formula, space group, measured, theory, remark, volume [Å³/atom]
monoclinic Ca3Pt4Ga2, #12, -, SevenNet-l3i5 (machine-learned potential), -, 21
Au2CuSn4, C2/m, -, PBEsol, -, 22
NaAgZnSnS4, I-4, -, MACE-MPA-0+D3(BJ) (machine-learned potential), -, 23
orthorhombic RbLiH2Br4, #23, -, PBEsol, -, 27
cubic CeN, #225, volume = 15.73 Å³/atom (diffraction), PET-OMat-S (machine-learned potential), -, 16
monoclinic BaSrHf2O6, #6, -, LDA, -, 19
hexagonal ScAuSn, #189, ScAuSn (F-43m): volume = 22.04 Å³/atom (diffraction), PBEsol, -, 21
monoclinic In6NSb2PAs2, #8, -, r²SCAN, -, 27
Ag2Te2O7, Imma, -, r²SCAN, -, 13
Al2PAs, P21/m, -, HSE06, -, 22
tetragonal Nb3W2Mo, #99, -, r²SCAN, -, 17
monoclinic Zr2GaSeS3, #12, -, PBEsol, -, 23
SrPtAs, I41md, -, PET-MAD-S 1.6 (machine-learned potential), -, 23
orthorhombic Ag2GeSiS4, #31, -, r²SCAN, -, 22
monoclinic HfTiS4, #12, -, rVV10, -, 21
orthorhombic MnFe2Ni3, #38, -, r²SCAN, doubtful, 12